MoRuAl (110) [I4mm], 8.3 Å thick film / LDA / average DOS within approximately ±0.2 eV of the Fermi level: 0.609 states/eV per atom
Sr2Ag4Te3S [Amm2] / HSE06 / formation energy: -0.8 eV per atom
SrScCuSeTe2 [Cmcm] / sX-LDA / calculated largest gap near EF: 0.936 eV / calculated occupied-unoccupied gap: 0.936 eV
CoNi2Zn [R-3m] / r²SCAN (remark: doubtful; without LO-TO splitting) / highest optical phonon frequency at Γ: 283 1/cm
Sc8TiC6 [P1], near configuration / PBEsol / average DOS within approximately ±0.4 eV of the Fermi level: 0.673 states/eV per atom
Mg3Si2, (100)-oriented slab, around 8 angstroms thick, outermost magnesium swapped out for zinc / PBEsol+D3(BJ) / average DOS within approximately ±0.2 eV of the Fermi level: 0.326 states/eV per atom
W4B3 [C2/m] / HSE06 (remark: doubtful: it includes the strain energy of another functional's geometry) / formation energy: -0.2 eV per atom
Hf2Ta2AlC3 [P63/mmc] / PET-OMAD-S (machine-learned potential) / bulk modulus: 199 GPa
PtAg5 [P-62m] / PBEsol / bulk modulus: 139 GPa
alpha-Sr2VO4 [I4/mmm] / r²SCAN / lattice parameter a: 3.796 angstrom / length of lattice vector c: 12.70 angstrom [experiment: a = 3.837, c = 12.569 Å (single crystal, single-crystal diffraction)]
fergusonite YNbO4, Ag substituting for Y, 1/8 substitution / r²SCAN / calculated largest gap near EF: 3.308 eV / calculated occupied-unoccupied gap: 0.432 eV [experiment: undoped YNbO4 (monoclinic fergusonite, C2/c): band gap = 4.55 eV (powder, UV-vis diffuse reflectance)]
MgLa2HfO6 (11-20) [R-3], 11.4 Å thick film / SevenNet-l3i5 (machine-learned potential) (remark: doubtful: the cells may differ in a second way, such as a distortion that only some of them made, so their differences needn't come from the stated change) / E_surf: 1.0 J m-2
Zr3RuFe2 [P4/mmm], neutral Zr vacancy (8-fold site), 24-atom cell / HISS / average DOS within approximately ±0.4 eV of the Fermi level: 0.343 states/eV per atom / spin polarization near EF: 18.40 % / net spin magnetisation per cell: 13 μB / max. atomic spin moment ms: 2.558 μB
Pt5Se6Te4 [P-1], As substituting for Se (site 2 of 3), 1 in 12 / rVV10 / substitution energy E_sub: 0.1 eV
Fr2SiCl6 [Fm-3m], neutral Cl-site vacancy, calculated in a cell of 36 atoms / HSE06 / calculated largest gap near EF: 2.660 eV / calculated occupied-unoccupied gap: 1.693 eV / net spin magnetisation per cell: 1 μB / max. atomic spin moment ms: 0.271 μB
YCuBC [P4/nmm] / OFR2 (remark: doubtful: it includes the strain energy of another functional's geometry) / formation energy: -0.5 eV per atom